DFT results

- Mg3ZrTi2Pd6 (Immm, #71): HSE atomic volume 16.2 Å^3/atom
- Ti2S (P-3m1, #164): PET-MAD-S 1.6 (machine-learned potential) atomic volume 16.1 Å^3/atom; vs measured: Ti2S (Pnnm): volume 14.72 Å³/atom (diffraction)
- AuSnSb (Pmn2_1, #31): r2SCAN+rVV10 atomic volume 25.4 Å^3/atom
- Pd3Au (I4/mmm): OFR2 atomic volume 15.2 Å^3/atom
- Ba3LaO4 (C2/m, #12): WC atomic volume 19.5 Å^3/atom
- ZnGeO3 (Amm2, #38): LDA atomic volume 13.8 Å^3/atom
- La2CuAgGe2 (P-6m2): MACE-MPA-0 (machine-learned potential) atomic volume 23.6 Å^3/atom
- LaNiSi (I4_1md, #109): r²SCAN atomic volume 20.4 Å^3/atom
- Ti4Zr3VGe4 (I-42m): PET-MAD-S 1.6 (machine-learned potential) atomic volume 17.7 Å^3/atom
- HfNi2Si2 (I4/mmm), at 20 GPa: r2SCAN+rVV10 atomic volume 12.2 Å^3/atom
- Li2SiS3 (Cc, #9): r²SCAN atomic volume 19.5 Å^3/atom
- Ti3MoGe2 (P-3m1, #164): vdW-DF-cx atomic volume 15.2 Å^3/atom
- RbNaS (P4/nmm): GGA-PBEsol atomic volume 27.2 Å^3/atom; vs measured: volume 27.78 Å³/atom (diffraction)
- ordered Sc0.2Al0.4Ga0.4N (R3m, #160): LDA atomic volume 11.3 Å^3/atom
- ordered Si0.5Ge0.5 (P-3m1, #164): vdW-DF-cx atomic volume 22.0 Å^3/atom
- SrPdP (P-6m2, #187): MACE-MPA-0 (machine-learned potential) atomic volume 22.2 Å^3/atom